Computed values

* rhombohedral perovskite LaAlO3, +0.75% shear deformation between [1-100] and [11-20]: QSGW (remark: doubtful: the cell may not be fully relaxed) calculated band gap 6.23 eV [experiment: unstrained LaAlO3 (R-3c): band gap = 5.6 eV (single crystal, optical measurement)]
* monoclinic Li2CdGeS2Se2 (No. 5): r2SCAN lowest optical phonon at the zone centre (negative if imaginary) 66.35 cm⁻¹, mean electronic relative permittivity 5.143, long-wavelength refractive index (mean over directions) 2.268
* orthorhombic Mg3La3CuAu2Zn3 (No. 44): r2SCAN volume 22.0 Å³ per atom
* trigonal ordered Mg0.5Zn0.5CuGa (No. 164): PET-MAD-S 1.6 (machine-learned potential) bulk modulus 77 GPa
* PdGa2 (I4/mcm): PET-MAD-S 1.6 (machine-learned potential) (remark: without LO-TO splitting) top optical phonon 254 cm⁻¹
* monoclinic K2HfF4BrCl (No. 8): N12-SX calculated band gap 6.76 eV
* tetragonal W4Nb3 (No. 139): r2SCAN+SOC volume 16.7 Å³ per atom
* In3Al2P2Sb3 (R3m): LDA lowest optical phonon at the zone centre (negative if imaginary) 30.41 cm⁻¹
* TaSi (Pnma), +1% uniaxial strain along [001]: HSEsol+SOC volume 14.9 Å³ per atom
* tetragonal PdNiGe (No. 129), under uniaxial strain of +1.5% in the [110] direction, other dimensions fixed: HSE06 calculated band gap 0.00 eV
* tetragonal CsZn4BiAs2 (No. 123), uniaxially strained by +1% along [001]: HSE06 energy relative to the unstrained cell 0.296 meV/atom, uniaxial stress, positive in tension 0.394 GPa
* CsK2Na2H5 (C2/m): HSE06 volume 22.2 Å³ per atom
* rhombohedral CdBiSbTe (No. 160): PBEsol energy of formation -0.04 eV per atom
* SrCdNBr (R-3m): r2SCAN (remark: doubtful) hole mass (harmonic mean over directions) 0.743 m_e
* monoclinic Cd2Nb2S7 (No. 12): PBEsol bulk modulus 27 GPa
* tetragonal MgCaGe2P4 (No. 82): PBEsol mean electron mass 0.18 electron masses
* monoclinic NaHF (No. 12): PET-MAD-S 1.6 (machine-learned potential) energy of formation -1.90 eV per atom
* tetragonal La2ScCu (No. 99): N12 energy of formation -0.02 eV per atom
* monoclinic Sc2Si2Se7 (No. 12): PBEsol (remark: doubtful: the gap is so narrow that the bands may be inverted) hole mass (harmonic mean over directions) 0.390 m_e
* rhombohedral ordered PbS0.2Te0.8 (No. 160): PBEsol volume 41.1 Å³ per atom
* cubic LiCuTe (No. 216): SG4 elastic constant C44 29.65 GPa, Poisson's ratio (Hill average) 0.314, longitudinal speed of sound in a polycrystal 3.849 km/s, transverse speed of sound in a polycrystal 2.005 km/s, elastic Debye temperature 249.1 K
* tetragonal YTaAs (No. 139), biaxially strained by +1.5% in the (001) plane: MS-B86bl density of states within about 0.2 eV of the Fermi level 0.613 states/eV per atom, energy relative to the unstrained cell 7.112 meV/atom, mean in-plane stress, positive in tension 3.687 GPa
* Mg2ZrN2 (P-3m1), -3% uniaxial strain along [0001]: PET-OMat-S (machine-learned potential) (remark: without LO-TO splitting) top optical phonon 474 cm⁻¹
* AgAlTe2 (I-42d), at 4 GPa: PBEsol (remark: without LO-TO splitting) top optical phonon 338 cm⁻¹